r2SCAN gives Dy2O2(SO4) in C2/c, no. 15 a shear modulus of 55 GPa and a Young's modulus of 146 GPa.
r2SCAN+rVV10 gives the (331) La2Pd2O7 surface in Fd-3m, no. 227 (remark: may be polar) a surface energy of 1.50 J/m2.
r2SCAN+U+rVV10 predicts that Rb2Mn3Br8 in R-3m, no. 166 has a calculated band gap of 3.50 eV.
r2SCAN gives the (213) LiYPdGe2 surface in I-4m2, no. 119 a surface energy of 1.24 J/m2.
r2SCAN gives Tb5MgIn3 in P63/mcm (remark: 4f moments left out; the magnetic order is undecided) a largest atomic moment of 0.16 μB, a magnetisation of 0.05 T, a size of the spin polarisation at Fermi level of 27 % and a lead of parallel spins over the best other order of 0.0 meV per magnetic atom.
r2SCAN gives Hf4NiIr in I422, no. 97 a formation energy of -0.54 eV/atom.
r2SCAN predicts that TaAlB in Cmcm, no. 63 has a width of the hyperbolic range of photon energy of 0.06 eV, a chroma C* of 6, a lightness L* of 71.1, a redness a* of -1, a yellowness b* of -5 and a least plasma energy over polarisations of 3.03 eV.
DD-RSH-CAM with spin-orbit coupling gives Ga4GeSb2Te in I-42m, no. 121 a calculated excess of the least direct gap over the band gap by DD-RSH-CAM of 0.03 eV.
r2SCAN gives Ti4GaN2 in Cmcm, no. 63 a density of 5.56 g/cm³, an energy above competing phases of 31 meV/atom, a cohesive energy of 5.82 eV/atom and a states at Fermi level of 0.43 per eV per atom.
r2SCAN gives Ti2WTc in Fm-3m, no. 225 a magnetic moment of 0.00 μB/atom.
HSE06 predicts that ordered Mg0.75Hg0.25Te in I-42m, no. 121 has a calculated least direct gap of 2.24 eV.
r2SCAN+U gives LaNiO2(O2) in P-1, no. 2 a formation energy of -1.90 eV/atom.
r2SCAN gives TaNb2Al in Cmmm, no. 65 a density of 9.35 g/cm³, an energy above competing phases of 103 meV/atom, a cohesive energy of 6.26 eV/atom and a states at Fermi level of 0.87 per eV per atom.
DD-r2SCANH with spin-orbit coupling predicts that rhombohedral YOF has a calculated band gap of 8.24 eV. In experiments on it, the band gap is 7.2 eV (powder).
an index that was given by hand predicts that Zn3Al2S6 in R3 (gap: HSE06, wavelength: 1550, height: 310) (remark: with an index that was given by hand) has a least pitch of two waveguides at 1550 nm of 1987 nm and a highest principal refractive index at 1550 nm of 2.24.
G₀W₀@r2SCAN predicts that Sc3TiNi4 in P4/mmm, no. 123 has a lifetime of electrons at 2 eV by G0W0 of 4.6 fs, an inelastic mean free path of electrons at 2 eV by G0W0 of 1.1 nm, an inelastic mean free path of electrons at 5 eV by G0W0 of 0.38 nm, a lifetime of holes at 2 eV by G0W0 of 5.6 fs and an inelastic mean free path of holes at 2 eV by G0W0 of 0.8 nm.
HSE06 predicts that LiNb2O5 in Cmcm, no. 63 has a calculated band gap of 0.00 eV.
r2SCAN predicts that CuGaSeS in I212121 has a lattice thermal conductivity in its best direction at 300 K by the Boltzmann equation in r2SCAN of 7.27 W/(m K).
r2SCAN predicts that Mg3Zr5 in Amm2 (remark: the magnetic order is undecided) has a magnetic moment of 0.09 μB/atom.
r2SCAN+rVV10 gives ZnTaO3 in P-1, no. 2 a shear modulus of 48 GPa and a Young's modulus of 130 GPa.
r2SCAN gives rhombohedral Y2Fe17 in R-3m, no. 166 a largest atomic moment of 2.91 μB, a magnetisation of 1.92 T, a size of the spin polarisation at Fermi level of 47 % and a lead of parallel spins over the best other order of 151 meV per magnetic atom. Experiment gives it an ordered moment of 1.87 μB (for Fe, 10 K, neutron powder diffraction) and a saturation moment per atom of 1.79 μB (Th2Zn17 type).
r2SCAN+rVV10, without spin-orbit coupling, at 300 K predicts that HgGa4As4S in R3m, no. 160 has a density-of-states mass of the electrons of 0.06 mₑ and a density-of-states mass of the holes of 0.90 mₑ.
DD-r2SCANH with spin-orbit coupling predicts that rhombohedral perovskite BiAlO3 has a calculated band gap of 4.27 eV.
r2SCAN+rVV10 gives the (110) Sr2Ga surface in Pnma, no. 62 a work function of 2.56 eV.